First-principles data

Ti-Al-Sn compound Ti₄AlSn (C2/m) by r²SCAN → unit-cell edge length a 9.907 Å, unit-cell parameter b 3.103 Å, lattice constant c 7.327 Å, ρ 5.350 g/cm^3, mean NN distance 2.823 Å, β (conventional cell) 111.7 deg
Sc-Zr-Zn compound ScZrZn₂ (Amm2) by HSEsol → density of states within about 0.2 eV of the Fermi energy 0.576 states/eV per atom, Fermi-surface average of vF 3.372 10⁵ m/s
Ti-Al-Co compound TiAlCo₂ (P4/mmm) by GGA-PBEsol → cell volume per atom 12.0 Å^3/atom
Ca3Hf2ZrN6 (C2/m) by PET-MAD-S 1.6 (machine-learned potential) → K0 174 GPa
sulfurous oxychloride (P2₁/m), at 2 GPa by r²SCAN+D3(BJ) → lowest optical phonon frequency at Γ (imaginary shown as negative) 57.82 cm^-1
Zr₂CO (R3̄m), -1% uniaxial strain along [0001] by GGA-PBEsol → basal-plane ρe-ph at 300 K 11.88 μΩ-cm, phonon-limited resistivity along the c axis at 300 K 30.81 μΩ-cm, λe-ph 0.463, electronic mean free path ℓ at 300 K 7.838 nm
hexagonal iron monogermanide (P6/mmm), -3.6% uniaxial strain along [1-100] by r²SCAN → cell volume per atom 14.5 Å^3/atom [lab value: unstrained FeGe (P213): volume = 12.89 Å³/atom (diffraction)]
Sr-Au-Cu-Sn compound SrAu₂CuSn (I4̄m2) by vdW-DF2 (remark: doubtful: it relaxed to a cell whose proportions differ from the given one's by over 8%) → density of states within about 0.2 eV of the Fermi energy 0.400 states/eV per atom
NbSi₃CGe₃ (R3m) by optB86b-vdW → density of states within about 0.2 eV of the Fermi energy 0.409 states/eV per atom
LaGeAl₃ (I4mm) by GGA-PBEsol → calculated energy band gap 0.00 eV
BeTe (F-43m), -1.2% biaxial strain in the (110) plane by HSE12s → calculated lowest direct band-gap energy E_dir 4.342 eV [lab value: unstrained BeTe (F-43m): smallest direct gap = 4.2 eV]
PbZn3TeSeS2 (Pm) by DFT-LDA → enthalpy of formation -0.52 eV per atom
Ti₃Mo₂Si₃C₈ (P3m1) by BEEF-vdW → cell volume per atom 12.1 Å^3/atom
ordered Cd₀.₂₅Zn₀.₇₅Te (Pmm2) by GGA-PBEsol → lowest optical phonon frequency at Γ (imaginary shown as negative) 38.15 cm^-1, directionally averaged lattice thermal conductivity κL at 300 K 7.517 W/mK, average lattice thermal conductivity of the isotopically pure crystal at 300 K 7.695 W/mK
1T-vanadium(IV) selenide (P3̄m1), +2% uniaxial strain along [0001] by rVV10 → lowest optical phonon frequency at Γ (imaginary shown as negative) 134.4 cm^-1
LaThSe₄Cl₄ (C2) by r²SCAN+D3(BJ) → ρ 4.665 g/cm^3, mean NN distance 2.579 Å, unit-cell edge length a 6.867 Å, unit-cell parameter b 14.21 Å, lattice constant c 6.748 Å, β (conventional cell) 116.4 deg